At the r2SCAN+rVV10 level, InMg2AgS4 (I-42m) shows a formation energy from the elements of -1.10 eV atom⁻¹.
At the r²SCAN level, MoAs (molybdenum monoarsenide) (P-6m2) shows a G of 118 GPa and an E of 295 GPa.
At the r²SCAN level, the (110) surface of Gd3Pt (Pnma) shows a work function of 3.29 eV.
At the r²SCAN level, the (0001) Fe3Si2 surface (R-3m) shows a work function of 5.20 eV.
According to r²SCAN, the (110) L21 InZrCu2 surface has a work function of 4.54 eV.
According to HSE06, InSe2 (C2/m) has a computed lowest direct bandgap of 1.19 eV and a bandgap calculated with spin–orbit coupling (SOC) of 0.87 eV.
According to r²SCAN, BaBe2N2 (I4/mcm) has a total magnetic moment per atom of 0.00 μB/atom.
According to r2SCAN+rVV10, ScTe3 (Cmcm) has a ρ_calc of 6.34 g/cm³, a cohesive energy of 3.74 eV atom⁻¹ and a total density of states (TDOS) at EF of 0.234 per eV per atom.
At the PET-MAD level, the (010) WLuO4 surface (P2/c) shows a MLIP molecular adsorption energy of H2O (MLIP-relaxed structures) of -1.01 eV.
At the HSE06 level, V8Ca7KO16 (C2) shows a ρ_calc of 4.39 g/cm³ and an energy relative to competing phases of 47 meV/atom.
At the r²SCAN level, Nb2HfC2 (R-3m) shows a B0 of 236 GPa.
According to GGA-PBEsol, ZrSc4Y (Amm2) has a G of 33 GPa and an E of 83 GPa.
At the r²SCAN level, the (001) MoSn6La17O36 surface (P1) shows a surface energy of 0.47 J/m2.
According to HSE06, SnPb4S5 (I4/mmm) has a computed lowest direct bandgap of 0.38 eV.
At the r2SCAN+rVV10 level, the (110) NbSrO4 surface (P-1) shows an electron affinity χ from a semilocal functional of 2.53 eV and an E_vac − E_VBM (semilocal DFT) of 6.03 eV.
At the r2SCAN+U level, CaCo3O13P3 (P21/m) shows a total magnetic moment per atom of 0.00 μB/atom.
At the r2SCAN+U level, Cr8GaY7Te8O48 (P-1) shows a volume per atom of 12.0 Å³/atom.
At the r²SCAN level, the (001) surface of wollastonite (calcium metasilicate) (P-1) shows a valence band maximum below the vacuum level of 6.09 eV.
At the r²SCAN level, NaTaN2 (R-3m) shows a ρ_calc of 8.11 g/cm³, an energy relative to competing phases of -171 meV/atom and a cohesive energy of 5.76 eV atom⁻¹.
According to HSE06+D3, ordered Zr0.5Ti0.5S2 (P-3m1) has a computed lowest direct bandgap of 1.04 eV, a bandgap calculated with spin–orbit coupling (SOC) of 0.76 eV, a ρ_calc of 3.77 g/cm³ and an energy relative to competing phases of 34 meV/atom.
As measured, Sr3Ru2O7 (I4/mmm) has a volume of 12.96 Å³/atom (diffraction). According to r²SCAN, Ruddlesden–Popper bilayer strontium ruthenate (Ccce) has a volume per atom of 13.1 Å³/atom.
According to r2SCAN+rVV10, the (010) Cd3Te2Se surface (Imm2) has a valence band maximum below the vacuum level of 5.64 eV.
According to r²SCAN, Ni4CaC (P6/mmm) has a G of 61 GPa and an E of 162 GPa.
At the r2SCAN+rVV10 level, AuCd7Sb16 (I222) shows a computed energy band gap of 0.00 eV.
At the r²SCAN level, AlLa3C3 (Pmma) shows a G of 33 GPa and an E of 85 GPa.
At the r²SCAN level, AlBaBO4 (C2) shows a G of 20 GPa and an E of 53 GPa.
According to GGA-PBEsol, the (30-31) NbBaS3 surface (P63/mmc) has a surface energy of 0.42 J/m2.
According to HSE06+D3, Bi4As2Se3 (P-3m1) has a computed lowest direct bandgap of 0.38 eV, a bandgap calculated with spin–orbit coupling (SOC) of 0.09 eV, a ρ_calc of 8.55 g/cm³ and an energy relative to competing phases of 27 meV/atom.
At the r2SCAN+rVV10 level, a neutral Bi vacancy in Ca3Au2Bi2 (Immm) (Bi-rich) shows an energy of formation of 0.81 eV.
According to r2SCAN+rVV10, SnZnF4 (P-1) has an elongation of the Wulff shape of 1.2, a flatness of the Wulff construction of 1.352, an area fraction of the dominant facet family in the Wulff shape of 30 %, a weighted surface energy of the Wulff shape of 0.44 J/m2, an E_f of a 5 nm nanoparticle of -2.471 eV atom⁻¹ and a sphericity (Wulff construction) of 0.90.
According to the study of a defect (r2SCAN+rVV10, against HSE06's band edges), the Ga_Ge defect in GeSCl2 (Pnna) has a defect formation enthalpy at mid-gap EF under the growth conditions most favourable to the defect of 0.59 eV.
According to r²SCAN, the (11-2) surface of Hf2NiGa3 (Cm) (no spin) has a surface energy of 1.65 J/m2.